First-principles data

Task: estimate the SevenNet-l3i5 (machine-learned potential) result for Ru<sub>3</sub>HfC (space group Pm-3m) (+0.8% (110) biaxial strain).
Answer: V/N 14 Å^3/atom

Q: What does SevenNet-0+D3(BJ) (machine-learned potential) give for C<sub>2</sub>H<sub>9</sub>N<sub>4</sub>O<sub>4</sub>Sb (space group Cc)?
A: The V/N is 9 Å^3/atom.

As measured, unstrained InAgSe2 (I-42d) has a volume of 27.00 Å³/atom (diffraction).
Q: What does DFT-LDA give for tetragonal InAgSe<sub>2</sub> ([001] axis strained uniaxially by +2.4%)?
A: The V/N is 27 Å^3/atom.

Q: What does r2SCAN meta-GGA give for VPd6In (space group P4/mmm) (at 10 GPa)?
A: The V/N is 14 Å^3/atom.

When C18H10F6 (P-1) is measured, the volume is 10.45 Å³/atom (183 K, diffraction).
Task: estimate the HSE06+D3 result for C<sub>18</sub>H<sub>10</sub>F<sub>6</sub> (space group P-1).
Answer: V/N 10 Å^3/atom

Task: estimate the r2SCAN meta-GGA result for Pb<sub>3</sub>Sn<sub>5</sub>Si<sub>2</sub> (space group Imm2) (-4.5% (010) biaxial strain).
Answer: V/N 32 Å^3/atom

Q: What does GGA-PBEsol give for HgN<sub>4</sub>H<sub>8</sub>Cl<sub>2</sub> (space group C2/m)?
A: The V/N is 10 Å^3/atom.

Task: estimate the HSEsol result for In<sub>4</sub>Al<sub>2</sub>La<sub>3</sub> (space group C2/m).
Answer: V/N 26 Å^3/atom